Calculated properties

formula  space group  system  functional  result  observed
Zn₂InNbN₄ (zinc indium niobium nitride)  I4̄2m, no. 121  -  DD-r2SCANH with spin-orbit coupling  offset of the lowest direct gap above the band gap computed with DD-r²SCANH 0.18 eV  -
BaSrZnTeO₆  P4/nmm, no. 129  -  HSE06  calculated band gap 2.99 eV  -
CeZnMoO₆ (cerium zinc molybdenum oxide)  P2₁2₁2, no. 18  (001) surface, slab: large  the study of adsorption in HSE06 (starting from r2SCAN's structures)  HSE06 adsorption energy of OH 2.42 eV  -
AgZnSiO₂(BO₃)  P6₅, no. 170  -  r2SCAN  ΔH_f -2.03 eV per atom  -
o-triiron boride  -  -  r2SCAN  ΔH_f -0.16 eV per atom  -
CaY₃Si₈CN₁₃  P3, no. 143  -  r2SCAN  incompressibility 174 GPa  -
Mg₂Zr₅O₁₂ (magnesium zirconium oxide)  P1̄, no. 2  -  r2SCAN  incompressibility 188 GPa  -
intermetallic Ni₇Pd₂  Immm, no. 71  double counting: fixed, kelvin: 600  r2SCAN+DMFT at 600 K with a fixed double counting, paramagnetic  DMFT gap in the paramagnetic phase 0.0 eV; largest long-lived local moment along one axis in paramagnetic DMFT 0.38 Bohr magnetons; maximum instantaneous local moment along a single axis (DMFT) 1.03 Bohr magnetons  -
bismuth oxide  P2/c, no. 13  -  r2SCAN+D4  incompressibility 51 GPa  Bi2O3 (alpha, monoclinic, P21/c): bulk modulus 85.4 GPa (powder, 300 K, high-pressure synchrotron XRD)
BaPtSb (barium platinum antimonide)  P6₃/mmc, no. 194  neutral Ba vacancy  r2SCAN  vacancy-induced change in total magnetic moment 0.00 Bohr magnetons  -
Sc₂Ga₄O₉ (scandium gallium oxide)  C2/m, no. 12  -  HSE06  HSE06 Fermi surface complexity factor for electrons 1; smallest principal electron effective mass (HSE06) 0.37 mₑ; maximum eigenvalue of the electron effective mass tensor at the HSE06 level 1.36 mₑ; minimum same-k energy spacing from the lowest conduction band to the next near the conduction band minimum in HSE06 0.74 eV; assured N_v*K* for electrons (HSE06) 1; assured HSE06 electron DOS effective mass 0.50 mₑ  -
Rb₃Ca₂TaO₆ (rubidium calcium tantalum oxide)  C2/m, no. 12  -  r2SCAN  ΔH_f -2.65 eV per atom  -